Calculated properties

Calculations on La<sub>4</sub>Ge<sub>2</sub>SSe [Cmmm] with PBEsol (remark: without LO-TO splitting) yield a highest zone-center phonon frequency of 218 cm-1.

With Stillinger-Weber (force field), we obtain for CdZn<sub>3</sub>S<sub>2</sub>Se<sub>2</sub> [Pmm2] (remark: without LO-TO splitting) a highest zone-center phonon frequency of 448 cm-1.

With BEEF-vdW, we obtain for Zn<sub>2</sub>ScPd<sub>3</sub> [P4/mmm] (remark: without LO-TO splitting) a highest zone-center phonon frequency of 239 cm-1.

Calculations on HfZr<sub>2</sub>Li<sub>3</sub> [I4/mmm] with PET-OMAD-S (machine-learned potential) (remark: without LO-TO splitting) yield a highest zone-center phonon frequency of 415 cm-1.

Calculations on SrCaPb<sub>2</sub>Se<sub>4</sub> [Imma] with MACE-MPA-0 (machine-learned potential) (remark: without LO-TO splitting) yield a highest zone-center phonon frequency of 169 cm-1.

Calculations on SnGe4Si7 [Cm] with GFN1-xTB (tight binding) (remark: without LO-TO splitting) yield a highest zone-center phonon frequency of 449 cm-1.

Calculations on PbHgS<sub>2</sub> [P3m1] with PET-OMat-S (machine-learned potential) (remark: without LO-TO splitting) yield a highest zone-center phonon frequency of 272 cm-1.

Calculations on ScHfRuIn [P4mm] with BEEF-vdW (remark: without LO-TO splitting) yield a highest zone-center phonon frequency of 239 cm-1.

With PBEsol, we obtain for Cr7Ga3 [C2/m] (remark: doubtful; without LO-TO splitting) a highest zone-center phonon frequency of 328 cm-1.

Calculations on Cr<sub>2</sub>AlN [P6<sub>3</sub>/mmc] with PBEsol (remark: without LO-TO splitting) yield a highest zone-center phonon frequency of 571 cm-1.

With LDA, we obtain for MoP [P63/mmc] (-2% biaxial strain in the (0001) plane) (remark: without LO-TO splitting) a highest zone-center phonon frequency of 482 cm-1. Experimentally, unstrained MoP (P-6m2) has a highest zone-centre phonon of 409 cm⁻¹ (single crystal, Raman at room temperature).

With PET-OMat-S (machine-learned potential), we obtain for RuZn2Cu4 [R3m] (remark: without LO-TO splitting) a highest zone-center phonon frequency of 246 cm-1.

Calculations on MoAg<sub>2</sub> [Immm] with SevenNet-0 (machine-learned potential) (remark: without LO-TO splitting) yield a highest zone-center phonon frequency of 153 cm-1.

With r²SCAN+D3(BJ), we obtain for CS2 [Cmce] (at 2 GPa) (remark: without LO-TO splitting) a highest zone-center phonon frequency of 1577 cm-1. In the lab, CS2 (Cmce) at ambient pressure shows a highest zone-centre phonon of 1530 cm⁻¹ (ATR infrared).

Calculations on Cu<sub>5</sub>Cd<sub>2</sub>Al [I4/mmm] with PBEsol (remark: without LO-TO splitting) yield a highest zone-center phonon frequency of 305 cm-1.

With MACE-MPA-0 (machine-learned potential), we obtain for Rb<sub>2</sub>Ag<sub>2</sub>HfS<sub>4</sub> [C222] (remark: without LO-TO splitting) a highest zone-center phonon frequency of 357 cm-1.

With MACE-MPA-0 (machine-learned potential), we obtain for Rh<sub>3</sub>Zn<sub>2</sub> [R-3m] (remark: without LO-TO splitting) a highest zone-center phonon frequency of 182 cm-1.

Calculations on ScSeF [Pmmn] with SevenNet-l3i5+D3(BJ) (machine-learned potential) (remark: without LO-TO splitting) yield a highest zone-center phonon frequency of 364 cm-1.

With SevenNet-0 (machine-learned potential), we obtain for Mn<sub>3</sub>AlTe<sub>6</sub> [Pm] (remark: without LO-TO splitting) a highest zone-center phonon frequency of 307 cm-1.

Calculations on TaIrCo2 [Amm2] with MACE-MPA-0 (machine-learned potential) (remark: without LO-TO splitting) yield a highest zone-center phonon frequency of 240 cm-1.

With PET-OMat-S (machine-learned potential), we obtain for Nb<sub>3</sub>Ru<sub>4</sub>Ag [I4/mmm] (remark: without LO-TO splitting) a highest zone-center phonon frequency of 234 cm-1.

With MACE-MPA-0 (machine-learned potential), we obtain for NbCo<sub>3</sub>Ni<sub>2</sub> [P4/mmm] (remark: without LO-TO splitting) a highest zone-center phonon frequency of 242 cm-1.

With r²SCAN+D3(BJ), we obtain for CTe2 [Pbcn] (at 1 GPa) (remark: without LO-TO splitting) a highest zone-center phonon frequency of 1128 cm-1.

Calculations on SnGeSe [P4/nmm] with PET-MAD-S 1.6 (machine-learned potential) (remark: without LO-TO splitting) yield a highest zone-center phonon frequency of 141 cm-1.

Calculations on La<sub>3</sub>Cu<sub>2</sub>Cd<sub>4</sub> [C2/m] with PET-MAD-S 1.6 (machine-learned potential) (remark: without LO-TO splitting) yield a highest zone-center phonon frequency of 148 cm-1.

Calculations on Co3PtNi4 [P4/mmm] with MACE-MPA-0 (machine-learned potential) (remark: without LO-TO splitting) yield a highest zone-center phonon frequency of 243 cm-1.

With MACE-MPA-0 (machine-learned potential), we obtain for Li<sub>5</sub>PO [P4/mmm] (remark: without LO-TO splitting) a highest zone-center phonon frequency of 543 cm-1.

With SevenNet-l3i5 (machine-learned potential), we obtain for Sb3Ga2N5 [I-4m2] (remark: without LO-TO splitting) a highest zone-center phonon frequency of 610 cm-1.

With rev-vdW-DF2, we obtain for Al<sub>2</sub>NP [R3m] (remark: without LO-TO splitting) a highest zone-center phonon frequency of 637 cm-1.

Calculations on Nb<sub>2</sub>Ru<sub>5</sub> [R-3m] with PET-OMAD-S (machine-learned potential) (remark: without LO-TO splitting) yield a highest zone-center phonon frequency of 220 cm-1.

With PBEsol, we obtain for SnPdTe<sub>3</sub>Se [P3m1] (remark: without LO-TO splitting) a highest zone-center phonon frequency of 180 cm-1.

With PBEsol+D3(BJ)-ATM, we obtain for ytterbium dodecaboride [Fm-3m] (using the PuB<sub>12</sub> cell parameters) (remark: without LO-TO splitting) a highest zone-center phonon frequency of 1084 cm-1.